Simulation summary

LDA gives orthorhombic IrPS in Pmn2₁, no. 31 a volume of 15.1 Å³ per atom.
PET-MAD-S 1.6 (machine-learned potential) predicts that trigonal TiAl₅ in P3̄m1, no. 164 has a shear modulus (Hill average) of 23.17 GPa, a Young's modulus (Hill average) of 63.87 GPa, an elastic constant C11 of 121.3 GPa, an elastic constant C12 of 67.16 GPa, an elastic constant C13 of 62.86 GPa and an elastic constant C33 of 165.8 GPa.
When unstrained La2O3 (Ia-3) is measured, the volume is 18.62 Å³/atom (diffraction). PET-MAD-S 1.6 (machine-learned potential) predicts that trigonal La₂O₃ (lanthana) in P3̄m1, no. 164 ((101̄0) biaxial strain, ε = +1.2%) has a volume of 16.5 Å³ per atom.
PBEsol predicts that monoclinic Ta₂I in C2/m, no. 12 has a volume of 20.4 Å³ per atom.
r2SCAN+SOC gives hexagonal Pt₂Si (diplatinum silicide) in P6̄2m, no. 189 a density of states within about 0.2 eV of the Fermi level of 0.201 states/eV per atom.
rSCAN predicts that rhombohedral PbHgSeTe in R3m, no. 160 has a calculated band gap of 0.00 eV.
LDA gives MoVTe4 in P-6m2 a density of states within about 0.2 eV of the Fermi level of 0.427 states/eV per atom, a spin polarisation near the Fermi level of -12.94 % and a largest spin moment on one atom of 0.669 μB.
PBEsol gives hexagonal NbCrGe in P6̄2m, no. 189 (+1.5% axial strain in the [0001] direction) a mean transverse strain of -0.509 %.